{"formula": "4H-Ge", "case": "(0001) slab, 6.7 Å thick hydrogen-passivated film", "xc": "GGA-PBEsol", "E_vac − E_VBM [eV]": 4.53}
{"formula": "WMoS2Te2", "sg": "Cm, no. 8", "case": "two-dimensional structure, 1 layer thick", "xc": "r2SCAN+D3(BJ)", "remark": "doubtful", "E_vac − E_VBM [eV]": 5.95}
{"formula": "Ga4P2AsSb", "sg": "Cm, no. 8", "case": "(010) slab, 4.0 Å slab", "xc": "GGA-PBEsol", "E_vac − E_VBM [eV]": 5.26}
{"formula": "α-quartz GeO2", "case": "(0001) slab, 9.5 Å slab", "xc": "GGA-PBE", "E_vac − E_VBM [eV]": 8.21}
{"formula": "Cd2AsBr", "sg": "P3m1, no. 156", "case": "(11-20) slab, 6.7 Å slab", "xc": "HSE06 hybrid DFT", "E_vac − E_VBM [eV]": 5.64}
{"formula": "1T-SnSe2", "case": "two-dimensional structure, 3-layer-thick film", "xc": "HSEsol", "E_vac − E_VBM [eV]": 6.48}
{"formula": "ZrSiC2", "sg": "P63mc", "case": "(11-20) surface, 8.2 Å film", "xc": "HSE06@PBE", "E_vac − E_VBM [eV]": 4.02}
{"formula": "zinc-blende HgSe", "sg": "F-43m", "case": "(110) surface, 11.1 Å film", "xc": "GGA-PBE", "E_vac − E_VBM [eV]": 5.31, "lab value": "HgSe (F-43m): ionisation energy 5.8 eV (photoelectric threshold)"}
{"formula": "TiSiO4", "sg": "Cmmm", "case": "(010) surface, 12.7 Å film", "xc": "DFT-LDA", "E_vac − E_VBM [eV]": 8.12}
{"formula": "InYAl2N4", "sg": "P3m1, no. 156", "case": "(11-20) slab, 6.8 Å slab", "xc": "GGA-PBE", "E_vac − E_VBM [eV]": 4.45}
{"formula": "Sn4PbGe3Se8", "case": "two-dimensional structure", "xc": "GGA-PBE", "remark": "doubtful", "E_vac − E_VBM [eV]": 4.54}
{"formula": "Hg4ZnTe5", "sg": "R3m, no. 160", "case": "(11-20) slab, 4.5 Å slab", "xc": "r2SCAN meta-GGA", "E_vac − E_VBM [eV]": 5.30}
{"formula": "SnGeO4", "sg": "Cmmm, no. 65", "case": "(010) slab, 13.1 Å slab", "xc": "HSE06@PBE", "E_vac − E_VBM [eV]": 8.80}
{"formula": "HfSSe", "sg": "Cm, no. 8", "case": "two-dimensional structure, 1 layer thick", "xc": "HSE06@PBE", "E_vac − E_VBM [eV]": 6.18}
{"formula": "rock-salt PbSe", "case": "(001) slab, 15.5 Å slab", "xc": "HSE06@PBE", "E_vac − E_VBM [eV]": 4.75}
{"formula": "NaLiCl2", "sg": "R-3m", "case": "(11-20) surface, 5.6 Å film", "xc": "GGA-PBEsol", "E_vac − E_VBM [eV]": 6.17}
{"formula": "ZrTiO4", "sg": "P21", "case": "(001) surface, 15.4 Å film", "xc": "GGA-PBE", "E_vac − E_VBM [eV]": 4.25}
{"formula": "AlN", "sg": "Fm-3m, no. 225", "case": "(110) slab, 5.7 Å slab", "xc": "HSEsol", "E_vac − E_VBM [eV]": 5.44, "lab value": "AlN (P63mc): ionisation energy 9.5 eV (air-exposed epitaxial film, unchanged after sputter and anneal, synchrotron ARUPS)"}
{"formula": "alpha-GeTe", "case": "(11-20) slab, 12.5 Å slab", "xc": "r2SCAN meta-GGA", "E_vac − E_VBM [eV]": 4.75}
{"formula": "YScAlN3", "sg": "P3m1, no. 156", "case": "(11-20) slab, 7.9 Å slab", "xc": "GGA-PBEsol", "E_vac − E_VBM [eV]": 3.17}
{"formula": "Ge3C", "sg": "P-6m2, no. 187", "case": "(11-20) slab, 7.3 Å slab", "xc": "r2SCAN meta-GGA", "E_vac − E_VBM [eV]": 4.58}
{"formula": "GaSb", "case": "(110) slab, 8.6 Å slab", "xc": "PBE+D3(BJ)", "E_vac − E_VBM [eV]": 4.52, "lab value": "ionisation energy 4.76 eV (single crystal, (110) face, photoelectric threshold)"}
{"formula": "HfZrO4", "sg": "P21/m", "case": "(010) surface, 7.1 Å film", "xc": "GGA-PBEsol", "E_vac − E_VBM [eV]": 5.84}
{"formula": "6H-ZnS", "case": "(10-10) slab, 7.5 Å slab", "xc": "DFT-LDA", "E_vac − E_VBM [eV]": 5.25, "lab value": "ZnS (phase not stated): ionisation energy 7.5 eV (photothreshold)"}
{"formula": "Mg2CdZnO4", "sg": "Amm2, no. 38", "case": "(010) slab, 16.0 Å slab", "xc": "r2SCAN meta-GGA", "E_vac − E_VBM [eV]": 5.82}
{"formula": "Ga2SeS", "sg": "R3m, no. 160", "case": "two-dimensional structure, 2-layer-thick film", "xc": "PBE+rVV10L", "remark": "doubtful", "E_vac − E_VBM [eV]": 5.94}
{"formula": "As", "case": "two-dimensional structure", "xc": "MS2", "E_vac − E_VBM [eV]": 4.65}
{"formula": "SnS2", "sg": "Fd-3m, no. 227", "case": "(001) slab, 5.3 Å slab", "xc": "DFT-LDA", "E_vac − E_VBM [eV]": 5.99, "lab value": "SnS2 (2H polytype, hexagonal layered, P-3m1): ionisation energy 6.44 eV (single crystal, (001) face, 300 K, XPS valence band and secondary electron cut-off)"}
{"formula": "Ga2S3", "sg": "R-3, no. 148", "case": "(11-20) slab, 6.2 Å slab", "xc": "r2SCAN+rVV10", "remark": "doubtful: the cells may differ in a second way, such as a distortion that only some of them made, so their differences needn't come from the stated change", "E_vac − E_VBM [eV]": 6.76}
{"formula": "Ga2AlAs2Sb", "sg": "P3m1, no. 156", "case": "(11-20) slab, 4.1 Å slab", "xc": "GGA-PBEsol", "E_vac − E_VBM [eV]": 5.22}
{"formula": "InGaN2", "case": "thin (11-20)-oriented layer, film thickness ~8 Å, plane indexed on the ordered lattice, Y replacing the outermost In atoms", "xc": "GGA-PBE", "E_vac − E_VBM [eV]": 3.64}
{"formula": "Na2TeO3", "sg": "Pma2", "case": "(100) surface, 21.2 Å film", "xc": "r2SCAN meta-GGA", "E_vac − E_VBM [eV]": 4.20}